In the lab, AgAl (R-3m) shows a volume of 17.18 Å³/atom (diffraction).
Q: What does OFR2 give for intermetallic AgAl [P63/m, No. 176]?
A: The V/N is 17.6 Å^3/atom.

Q: What does r2SCAN+D3(BJ) give for a sheet of Hf2Zr2TiSe10 [Cm] (1 layer)?
A: The E_vac − E_VBM is 5.80 eV.

Q: What does SevenNet-l3i5 (machine-learned potential) give for Ta2RuRhGaAl [Amm2, No. 38]?
A: The enthalpy of mixing ΔH_mix from the P-6m2 end members Ta2Rh2GaAl and Ta2Ru2GaAl is -20.12 meV/atom.

Q: What does HSE06 give for the point defect Vac_In⁰ (11-fold site) in intermetallic CuIn2 [I41/acd, No. 142] (24-atom cell)?
A: The electronic DOS in a window of about ±0.4 eV centered on the Fermi energy is 0.285 states/eV per atom.

Task: estimate the HSE06 result for the intermetallic SrMg2InSn (100) surface [I4mm, No. 107] (7.0 Å film).
Answer: electronic DOS in a window of about ±0.2 eV centered on the Fermi energy 0.376 states/eV per atom

Q: What does HSE06 give for a neutral Pd vacancy in PdAu2Zn2 [R-3m] (35-atom cell)?
A: The electronic DOS in a window of about ±0.4 eV centered on the Fermi energy is 0.214 states/eV per atom.

Task: estimate the r2SCAN+SOC result for the (110) surface of BaGeP2 [I-42d] (20.3 Å film) (remark: doubtful: it includes the strain energy of another functional's geometry).
Answer: surface energy γ 0.49 J/m2

Task: estimate the EV93 result for the point defect Vac_S⁰ (site 3 of 3) in Gd3CoAlS7 (gadolinium cobalt aluminum sulfide) [P63, No. 173] (24-atom cell).
Answer: net μ_spin per cell 44 Bohr magnetons and maximum local spin moment 6.743 Bohr magnetons

Task: estimate the HSE06 result for Hf3SnO8 (hafnium tin oxide) [P2, No. 3].
Answer: average electron effective mass 0.98 m₀

Task: estimate the vdW-DF-cx result for the (10-10) facet of MgCd3Zn2S6 (magnesium cadmium zinc sulfide) [P31m, No. 157] (6.0 Å film).
Answer: E_vac − E_VBM 6.30 eV

Task: estimate the r2SCAN result for the (100) facet of HfTiSi (hafnium titanium silicide) [P4/nmm, No. 129] (11.2 Å film).
Answer: surface energy γ 2.41 J/m2

Task: estimate the r2SCAN result for intermetallic VPd5 [Cmmm, No. 65].
Answer: net magnetization 0.23 μ_B/atom